According to PBEsol, Ta₂HfW₃ (Cmmm) has a DOS near E_F (about ±0.2 eV) of 0.943 states/eV per atom, a modulus of rigidity (Hill average) of 72.20 GPa, an aggregate Young's modulus Y (VRH) of 196.4 GPa, an unscreened plasma energy averaged over polarisation directions of 7.266 eV, an orientationally averaged ρλ figure of merit of 6.249 10⁻¹⁶ Ω m² and a ν_VRH of 0.360.
According to r2SCAN+SOC, Y3Au2Ga (P4/mmm) (-0.75% uniaxial strain along [100]) has a DOS near E_F (about ±0.2 eV) of 0.525 states/eV per atom, a strain-induced change in total energy of 0.189 meV/atom and a longitudinal stress in uniaxial tension (+) or compression (−) of -0.585 GPa.
At the PBEsol level, FeNiSb (P-62m) (remark: not the ground state) shows an incompressibility of 141 GPa.
According to DD-r2SCANH, YInGaAlAs4 (Pm) has a theoretical E_g of 1.33 eV.
At the LDA level, InGaAlVAs₄ (Pm) (+1.6% strain applied along the [100] axis) shows a magnetic moment of 0.25 μB per atom.
At the DSH level, KNa3O2 (P-4m2) shows a theoretical E_g of 4.88 eV.
At the PBEsol level, TaZnAl₂ (I-4m2) shows an incompressibility of 136 GPa.
According to GFN1-xTB (tight binding), ordered Sn₀.₁₂₅Ge₀.₂₅Si₀.₆₂₅ (Pmm2) ((100)-plane biaxial strain: -1.2%) (remark: without LO-TO splitting) has a highest Γ-point phonon frequency of 480 cm-1.
According to PBEsol, B20 NiSi (P213) (-1.2% uniaxial strain along [001]) (remark: without LO-TO splitting) has a highest Γ-point phonon frequency of 389 cm-1. When NiSi (Pnma) is measured, the highest zone-centre phonon is 398 cm⁻¹ (film, Raman scattering at room temperature).
According to rVV10+SOC, Ba₂HfS₂Se₂ (I4/mmm) ((001)-plane biaxial strain: +2.4%) has a lowest zone-center optical phonon frequency (negative if imaginary) of 46.54 cm-1.
According to PBEsol, ordered Rh₂Ga₀.₅Al₀.₅Sn (Pmmm) has a DOS near E_F (about ±0.2 eV) of 0.361 states/eV per atom, a modulus of rigidity (Hill average) of 59.80 GPa, an aggregate Young's modulus Y (VRH) of 162.2 GPa, a ν_VRH of 0.356, a longitudinal acoustic velocity (polycrystalline average) of 5.101 km s⁻¹ and a polycrystalline transverse sound velocity of 2.413 km s⁻¹.
At the r2SCAN+D3(BJ) level, 2H-SnS₂ (P-3m1) ([0001]–[11-20] shear strain: +0.75%) shows a strain-induced change in total energy of 0.037 meV/atom and a shear stress of 0.070 GPa.
At the PBEsol level, LaCuPdIn (R3m) shows a θ_D^el of 224.6 K.
At the HISS level, NbRuIrCo (Pmmm) (4.5 GPa) shows a theoretical E_g of 0.00 eV.
At the r2SCAN level, CaPdZnGe (R3m) shows a density of 5.727 g/cm³, an average nearest-neighbor distance of 2.648 angstrom, a unit-cell parameter a of 4.336 angstrom, a unit cell dimension c of 15.20 angstrom and a mean Zn-site bond distance (CN = 3) of 2.505 angstrom.
According to r2SCAN, AlInSSe₂ (Cc) has an average volume per atom of 26.9 Å3/atom.
At the EAM (force field) level, CuAg (P-6m2) shows an average volume per atom of 14.9 Å3/atom.
At the PBEsol level, GaHBr (Immm) (remark: doubtful) shows a unit cell dimension c of 16.18 angstrom.
According to r2SCAN, MgCd2AsClI2 (Pm) has an enthalpy of formation of -0.92 eV atom⁻¹.
According to PBEsol+DMFT, TiSeTe (P6₃mc) has a max. long-lived d moment (PM state) of 0.089 μ_B, an instantaneous d-shell moment (maximum over sites) of 1.513 μ_B and a mass enhancement factor of 1.151.
At the SCAN level, ordered Ca₃Al₁.₅Ga₀.₅As₄ (P1) (remark: doubtful: it includes the strain energy of another functional's geometry) shows an enthalpy of formation of -1.07 eV atom⁻¹.
According to r2SCAN, ordered Mg₀.₅Cd₀.₂₅Zn₀.₂₅Se (Cm) ((001)-plane biaxial strain: -1.6%) has a theoretical direct gap E_g,dir of 2.156 eV.
At the r2SCAN level, Rb4Li4TeSe3 (I4mm) shows a highest zone-center phonon frequency of the computed cell of 361.8 cm-1 and an alloy formation enthalpy from the P4/nmm parent compounds RbLiTe and RbLiSe of 10.91 meV/atom.
According to PBEsol, ordered LaGe₀.₅Si₀.₅ (Pmc2₁) has an incompressibility of 72 GPa.
According to PET-MAD-S 1.6 (machine-learned potential), ordered In₀.₅Ga₀.₅BAs₂ (Amm2) has an enthalpy of formation of 0.01 eV atom⁻¹.
At the r2SCAN level, fluorite-type PtAl2 (Fm-3m) (+1.12% shear strain between [001] and [110]) shows an average nearest-neighbor distance of 2.552 angstrom, a shortest Al nearest-neighbour distance of 2.552 angstrom and a longest Al–X distance (X = first-shell neighbor) of 2.562 angstrom.
According to r2SCAN, VNiSi (C2/m) has an average volume per atom of 12.1 Å3/atom.
According to HSE12s, Ba₂PtAu (Amm2) (remark: without LO-TO splitting) has a highest Γ-point phonon frequency of 104 cm-1.
At the PBEsol level, AlBNP (P3m1) (at 5 GPa) shows a theoretical direct gap E_g,dir of 1.359 eV.
At the PBEsol level, Ni2SnO4 (Fd-3m) (remark: not the ground state) shows an enthalpy of formation of -1.02 eV atom⁻¹.
According to MACE-MPA-0 (machine-learned potential), Ca₂ZnAl₃ (R-3m) has a modulus of rigidity (Hill average) of 38.91 GPa, an aggregate Young's modulus Y (VRH) of 94.47 GPa, an elastic stiffness c11 of 113.0 GPa, an elastic stiffness c12 of 30.90 GPa, an elastic stiffness c13 of 25.43 GPa and an elastic stiffness c33 of 106.4 GPa.
According to r2SCAN, YVO4 (I41/amd) (-4.5% biaxial strain in the (001) plane) has an average volume per atom of 12.5 Å3/atom. Experiment gives unstrained YVO4 (I41/amd) a volume of 13.28 Å³/atom (diffraction).